{"compound": "Cd2LaSbO6", "space_group": "R-3, No. 148", "method": "DFT-PBEsol", "remark": "without LO-TO splitting", "highest zone-center phonon [cm⁻¹]": 682}
{"compound": "trigonal Se", "system": "biaxially strained by +1% in the (0001) plane", "method": "MACE-MPA-0+D3(BJ) (machine-learned potential)", "remark": "without LO-TO splitting", "highest zone-center phonon [cm⁻¹]": 209, "measured": "unstrained Se (trigonal, P3121): highest zone-centre phonon 29.5 meV (A1 mode, Raman)"}
{"compound": "ordered LiGaS0.5Se1.5", "space_group": "P3m1, No. 156", "method": "PBE+D3(BJ)", "remark": "without LO-TO splitting", "highest zone-center phonon [cm⁻¹]": 442}
{"compound": "GaTe", "system": "sheet", "method": "DFT-PBEsol", "remark": "without LO-TO splitting", "highest zone-center phonon [cm⁻¹]": 283}
{"compound": "KVSe2", "space_group": "R3m, No. 160", "method": "PET-OMat-S (machine-learned potential)", "remark": "without LO-TO splitting", "highest zone-center phonon [cm⁻¹]": 229}
{"compound": "Mg2TiSiO6", "space_group": "R3, No. 146", "method": "rigid-ion Morse (force field)", "remark": "without LO-TO splitting", "highest zone-center phonon [cm⁻¹]": 857}
{"compound": "KBiZr2O6", "space_group": "P4/mmm, No. 123", "method": "MACE-MPA-0 (machine-learned potential)", "remark": "without LO-TO splitting", "highest zone-center phonon [cm⁻¹]": 770}
{"compound": "TaCu", "space_group": "Pm-3m", "method": "EAM (force field)", "remark": "without LO-TO splitting", "highest zone-center phonon [cm⁻¹]": 215}
{"compound": "Ti2HgN2", "space_group": "P4mm", "method": "PET-OMAD-S (machine-learned potential)", "remark": "without LO-TO splitting", "highest zone-center phonon [cm⁻¹]": 657}
{"compound": "CsCl-type CoSi", "space_group": "Pm-3m", "method": "SevenNet-0 (machine-learned potential)", "remark": "without LO-TO splitting", "highest zone-center phonon [cm⁻¹]": 264, "measured": "CoSi (B20 cubic, P213): highest zone-centre phonon 423.4 cm⁻¹ (single crystal, 40 K, inelastic neutron scattering)"}
{"compound": "2H-WSe2", "method": "r²SCAN+rVV10", "remark": "without LO-TO splitting", "highest zone-center phonon [cm⁻¹]": 311, "measured": "highest zone-centre phonon 310 cm⁻¹ (resonant Raman scattering)"}
{"compound": "LiAgCl2", "space_group": "P4/mmm, No. 123", "method": "DFT-PBE", "remark": "without LO-TO splitting", "highest zone-center phonon [cm⁻¹]": 188}
{"compound": "NiTi", "space_group": "P21/m", "system": "-1.5% biaxial strain in the (010) plane", "method": "MEAM (force field)", "remark": "doubtful: it relaxed to a cell whose proportions differ from the given one's by over 8%; without LO-TO splitting", "highest zone-center phonon [cm⁻¹]": 307}
{"compound": "NaCl-type ZrS", "method": "DFT-PBE", "remark": "without LO-TO splitting", "highest zone-center phonon [cm⁻¹]": 237}
{"compound": "AlB2-type TiB2", "system": "-3% biaxial strain parallel to (11-20), zero out-of-plane strain", "method": "SevenNet-0 (machine-learned potential)", "remark": "without LO-TO splitting", "highest zone-center phonon [cm⁻¹]": 952}
{"compound": "MnCdC2O6", "space_group": "R-3, No. 148", "method": "DFT-PBEsol", "remark": "without LO-TO splitting", "highest zone-center phonon [cm⁻¹]": 1390}
{"compound": "Ba6SnPbO2", "space_group": "Fm-3m, No. 225", "method": "SevenNet-0 (machine-learned potential)", "remark": "without LO-TO splitting", "highest zone-center phonon [cm⁻¹]": 274}
{"compound": "In2Cu", "space_group": "Fm-3m, No. 225", "method": "DFT-PBEsol", "remark": "without LO-TO splitting", "highest zone-center phonon [cm⁻¹]": 159}
{"compound": "AgGaO2", "space_group": "P4/mmm", "method": "PBE+D3(BJ)", "remark": "without LO-TO splitting", "highest zone-center phonon [cm⁻¹]": 643, "measured": "AgGaO2 (3-layer polytype, R-3m): highest zone-centre phonon 674 cm⁻¹ (powder, Raman)"}
{"compound": "YAlO3", "space_group": "R-3c, No. 167", "system": "+2.25% biaxial strain parallel to (0001), zero out-of-plane strain", "method": "DFT-r2SCAN", "remark": "without LO-TO splitting", "highest zone-center phonon [cm⁻¹]": 730}
{"compound": "ordered MoSSe0.75Te0.25", "space_group": "P3m1, No. 156", "method": "GFN1-xTB (tight binding)", "remark": "doubtful: it relaxed to a cell whose proportions differ from the given one's by over 8%; without LO-TO splitting", "highest zone-center phonon [cm⁻¹]": 370}
{"compound": "LaZn3PAs2", "space_group": "P-6m2, No. 187", "method": "PET-MAD-S 1.6 (machine-learned potential)", "remark": "without LO-TO splitting", "highest zone-center phonon [cm⁻¹]": 367}
{"compound": "fluorite-type NiSi2", "method": "optB88-vdW", "remark": "without LO-TO splitting", "highest zone-center phonon [cm⁻¹]": 300}
{"compound": "MgNiO2", "space_group": "C2/m, No. 12", "method": "rigid-ion Morse (force field)", "remark": "without LO-TO splitting", "highest zone-center phonon [cm⁻¹]": 706}